Crystal  Symmetry  Functional  Theoretical energy gap [eV]  experimental value
GeSi7  P-43m  G0W0 with spin-orbit coupling  1.1  -
B2 Mn1 Ti2  P4/mbm, #127  DFT-r2SCAN  0.0  -
Lu4Hf3O12  P-1  DFT-r2SCAN  4.9  -
Cs2Sr3Br8  C2/m  DFT-HSE06  5.7  -
Ga2 Ge1 Se1  I-42d, #122  DFT-HSE06  1.3  -
RbBS2  R-3c  DFT-HSE06  3.9  -
Ga2GeO5  Pnnm  DFT-HSE06  4.5  -
Ag1 O8 Rh1 S2  C2/m, #12  r2SCAN+rVV10  1.6  -
H4 Hf1 V2  I41/a, #88  DFT-r2SCAN  0.0  -
Bi14O20(SO4)  Cm  DFT-HSE06  3.9  -
Cs2LiVO4  Cmc21  DFT-HSE06  5.6  band gap 3.7 eV (orthorhombic Cmc21, powder, UV-vis-NIR diffuse reflectance)
In1 Rb1 Te2  I4/mcm, #140  G0W0 with spin-orbit coupling  2.1  -